First-principles data

face-centered cubic Hf was studied in DFT-PBE, where its volume equals 22.6 Å³ per atom. As measured, Hf (P63/mmc) has a volume of 22.38 Å³/atom (diffraction).
CuAu-ordered In0.5Ga0.5P (-1.5% biaxial strain parallel to (001)) was studied in rev-vdW-DF2, where its volume equals 22.8 Å³ per atom.
Within LAK, Rb2NiF6 (Fm-3m, cubic) is found to have a volume of 16.1 Å³ per atom. Experiment gives Rb2NiF6 (Fm-3m) a volume of 16.83 Å³/atom (diffraction).
Within DFT-PBEsol, fcc Ca (Fm-3m, cubic) is found to have a volume of 40.6 Å³ per atom. Experiment gives it a volume of 43.63 Å³/atom (299 K, diffraction).